Compound, Space group, Case, observed, Theory, Remark, Result
TaWN2, #187, "P_N center, 1 in 18", -, TPSS, -, N(E) within ~0.4 eV of E_F 0.389 states/eV per atom
HfZrSeTe3, #156, "Br_Te center (site 2 of 6), 1 in 18", -, DFT-LDA, -, N(E) within ~0.4 eV of E_F 0.318 states/eV per atom
ThNi2, Fd-3m, -, -, r2SCAN meta-GGA, -, N(E) within ~0.4 eV of E_F 0.978 states/eV per atom
orthorhombic RuB2, -, "Pd_Ru center, 1 in 16", -, r2SCAN meta-GGA, -, N(E) within ~0.4 eV of E_F 0.264 states/eV per atom
ThSi2, #141, -, -, r2SCAN meta-GGA, -, N(E) within ~0.4 eV of E_F 0.641 states/eV per atom
SnGeSc2In2Se8, #21, -, -, DFT (PBEsol), -, N(E) within ~0.4 eV of E_F 0.240 states/eV per atom; mixing energy relative to GeScInSe4 and SnScInSe4 in the I-4m2 structure -1.842 meV/atom
alpha-WSi2, -, under -2.4% of biaxial strain in the (001) plane, -, r2SCAN+rVV10, -, N(E) within ~0.4 eV of E_F 0.113 states/eV per atom
dhcp Co, P63/mmc, -, "Co (phase not stated): ordered moment 1.71 μB (for Co, net of 3d and 4s parts, neutron diffraction)", r2SCAN meta-GGA, -, N(E) within ~0.4 eV of E_F 0.794 states/eV per atom; spin polarisation near the Fermi level -67.88 %; largest on-site spin moment 1.843 μ_B
MoN, #194, "neutral v_N center, 32-atom cell", -, DFT-LDA, -, N(E) within ~0.4 eV of E_F 0.418 states/eV per atom
Hf2CN, R-3m, "Zr substituting for Hf (next to 6 C), under -0.5% of biaxial strain in the (0001) plane ({111} on the underlying cubic axes), 25% Zr", -, DFT (PBEsol), -, N(E) within ~0.4 eV of E_F 0.241 states/eV per atom
Ni6GaSn, #187, "neutral v_Ni center (site 1 of 2), 24-atom cell", -, DFT (PBE), -, N(E) within ~0.4 eV of E_F 0.881 states/eV per atom
Sc3LaN, Pm-3m, "O substituting for N, 25% O", -, DFT (PBE), -, N(E) within ~0.4 eV of E_F 1.076 states/eV per atom
GaAlNAs, #156, -, -, r2SCAN meta-GGA, -, N(E) within ~0.4 eV of E_F 0.110 states/eV per atom
AuAg5, #164, "neutral v_Ag center (site 2 of 3), 24-atom cell", -, DFT (PBEsol), doubtful, N(E) within ~0.4 eV of E_F 0.268 states/eV per atom
FeCo4Ni, P3m1, "Ga substituting for Co (site 4 of 4), under +1% of biaxial strain in the (0001) plane, 6.25% Ga", -, DFT-LDA, -, N(E) within ~0.4 eV of E_F 1.275 states/eV per atom; spin polarisation near the Fermi level -23.67 %; total magnetic moment per cell 32.71 μ_B; largest on-site spin moment 2.089 μ_B
B5AlSb6, #156, -, -, DFT (PBEsol), -, N(E) within ~0.4 eV of E_F 0.109 states/eV per atom
HfZr, #187, -, -, DFT (PBEsol), -, N(E) within ~0.4 eV of E_F 0.979 states/eV per atom
PdCrO2, R-3m, -, "ordered moment 2.2 μB (for Cr, at 2 K, by neutron diffraction, on a single crystal)", SCAN, not the ground state, N(E) within ~0.4 eV of E_F 0.167 states/eV per atom; spin polarisation near the Fermi level -8.26 %; largest on-site spin moment 2.834 μ_B
NbMo3S8, #25, "Sb_S center (site 1 of 4), 1 in 16", -, PBE+D3(BJ), -, N(E) within ~0.4 eV of E_F 0.271 states/eV per atom
NbWSe2Te2, P3m1, "V substituting for W, 1 in 4", -, optB88-vdW, doubtful, N(E) within ~0.4 eV of E_F 0.583 states/eV per atom
LaRu2Al2B, #123, -, -, rev-vdW-DF2, -, N(E) within ~0.4 eV of E_F 0.408 states/eV per atom
TiMoS2Te2, P3m1, "neutral Ti-on-Mo antisite, 24-atom cell", -, rev-vdW-DF2, -, N(E) within ~0.4 eV of E_F 0.655 states/eV per atom
ScHf3ZrAlN2, #156, -, -, DFT (PBE), -, N(E) within ~0.4 eV of E_F 0.627 states/eV per atom
LuLaPt2Bi2, #160, -, -, DFT (PBE), -, N(E) within ~0.4 eV of E_F 0.102 states/eV per atom
CrCo2Si, #225, "Fe_Cr center, 1 in 8", -, DFT (PBEsol), -, N(E) within ~0.4 eV of E_F 0.708 states/eV per atom; spin polarisation near the Fermi level 52.46 %; total magnetic moment per cell 33.99 μ_B; largest on-site spin moment 2.808 μ_B
TaWSSe3, #156, -, -, r2SCAN meta-GGA, -, N(E) within ~0.4 eV of E_F 0.339 states/eV per atom
SrAg2AlSb, #107, -, -, r2SCAN meta-GGA, -, N(E) within ~0.4 eV of E_F 0.269 states/eV per atom
TaNbN2, P-6m2, "neutral B interstitial, 36-atom cell", -, vdW-DF2, doubtful, N(E) within ~0.4 eV of E_F 0.196 states/eV per atom
cubic PdSe2, -, "Sb_Se center, 1 in 16", -, SCAN, -, N(E) within ~0.4 eV of E_F 0.527 states/eV per atom
Sn2Si4C5Ge, Cm, -, -, PBEsol+D3(BJ), -, N(E) within ~0.4 eV of E_F 0.091 states/eV per atom
W2SnS6, #156, -, -, PBE+D3(BJ), -, N(E) within ~0.4 eV of E_F 0.089 states/eV per atom
MoVS2Se2, P-6m2, -, -, r2SCAN meta-GGA, -, N(E) within ~0.4 eV of E_F 0.306 states/eV per atom; spin polarisation near the Fermi level -31.11 %; largest on-site spin moment 0.959 μ_B